We ran GGA-PBEsol on monoclinic Ni$_3$VSi$_4$ (space group #6) and found that its formation energy from the elements is -0.47 eV per atom.

When FeV2O3F6 (space group C2) is calculated with r²SCAN, the largest local spin magnetic moment μ$_{spin}$ is 4.220 μ_B.

We ran rSCAN on an atomically thin sheet of GaBiTe$_3$ (using the BiSbTe$_3$ cell parameters) (remark: doubtful) and found that its E$_{vac}$ − E$_{VBM}$ is 4.57 eV.

When cubic In$_3$Lu (space group #221) is calculated with GGA-PBEsol, the ν (Hill average) is 0.306, the v$_L$ (polycrystal) is 3.305 km s⁻¹, the transverse sound velocity v$_t$ of the polycrystalline aggregate is 1.747 km s⁻¹ and the Debye temperature (elastic) is 203.9 K. When it is measured, the Debye temperature is 151 K (single crystal, Grüneisen-Bloch fit to resistivity).

We ran GGA-PBE on rhombohedral In$_2$Cu$_3$Rh$_3$ (space group #166) and found that its formation energy from the elements is -0.02 eV per atom.

We ran GGA-PBEsol on monoclinic TaScO$_4$ (space group #7) ((010) biaxial strain, ε = -2%) and found that its atomic volume is 10.4 A^3/atom.

When α-Zr (space group P63/mmc) is calculated with EAM (force field), the second-order elastic constant C$_{44}$ is 30.61 GPa, the ν (Hill average) is 0.356, the v$_L$ (polycrystal) is 4.599 km s⁻¹, the transverse sound velocity v$_t$ of the polycrystalline aggregate is 2.172 km s⁻¹ and the Debye temperature (elastic) is 255.2 K. In the lab, it shows a C44 of 33.4 GPa (experimental value quoted from Landolt-Börnstein), a Poisson's ratio of 0.33 (hcp, polycrystal, 97.6% purity, textured), a longitudinal speed of sound of 4.65 km/s (polycrystal, 293 K), a transverse speed of sound of 2.25 km/s (polycrystal, 293 K) and a Debye temperature of 291 K (calorimetric, low-temperature limit).

We ran r²SCAN on orthorhombic Si$_4$CGe$_3$ (space group #38) (uniaxial strain ∥ [010]: -1.6%) (remark: doubtful) and found that its DOS near E$_F$ (about ±0.2 eV) is 0.096 states/eV per atom.

When hexagonal perovskite NiRbCl$_3$ ((0001) biaxial strain, ε = -3%) is calculated with GGA-PBEsol, the theoretical E$_g$ is 0.73 eV.

When Si3P4 (space group P31c) is calculated with PET-OMat-S (machine-learned potential), the atomic volume is 20.6 A^3/atom.

When ZrMoN2 (space group P-6m2) (+2% biaxial strain in the (0001) plane) is calculated with GGA-PBE, the theoretical E$_g$ is 0.00 eV.

We ran GGA-PBEsol on half-Heusler TiCoAs (space group F-43m) (at 10 GPa) and found that its frequency of the lowest Γ-point optical mode (negative values denote imaginary frequencies) is 281.6 cm-1 and its relative permittivity ε$_r$ (electronic contribution, averaged over directions) is 18.38.